First-principles data

HSE06 run on hexagonal ScTiCu in P-62m (remark: doubtful: it includes the strain energy of another functional's geometry) finished: E_f = -0.1 eV/atom
r²SCAN run on monoclinic Cu2ZnSiS2Te2 in C2 finished: E_f = -0.4 eV/atom
RPA@PBEsol run on cubic In2CoSn in F-43m (remark: doubtful: it includes the strain energy of another functional's geometry) finished: E_f = 0.4 eV/atom
PBEsol run on SrIn in R-3m, started as CuPt type finished: E_f = -0.2 eV/atom
rMS-RPBEl run on tetragonal NbPt2Al3 in P4/mmm finished: E_f = -0.8 eV/atom
LDA run on La2Co2PbGe3Si2 in Iba2 (remark: doubtful: it includes the strain energy of another functional's geometry) finished: E_f = -0.5 eV/atom
TM run on hexagonal Ta4AuC2As in P-6m2 finished: E_f = -0.6 eV/atom
r²SCAN run on vacancy-ordered double perovskite K2SnBr6 in Fm-3m finished: E_f = -1.5 eV/atom; vs observed: K2SnBr6 (P21/c): formation enthalpy -1214 kJ/mol (at 298 K, by solution calorimetry)
HSE06 run on Y3CoAl3Si2 in P-62m finished: E_f = -0.7 eV/atom
r2SCAN+rVV10 run on monoclinic In2B2PAs3 in Cm (remark: doubtful: it includes the strain energy of another functional's geometry) finished: E_f = 0.1 eV/atom
r²SCAN run on trigonal AuNiF6 in P3 finished: E_f = -1.5 eV/atom
r2SCAN+D3(BJ) run on rhombohedral SnBiSe3 in R-3 finished: E_f = -0.4 eV/atom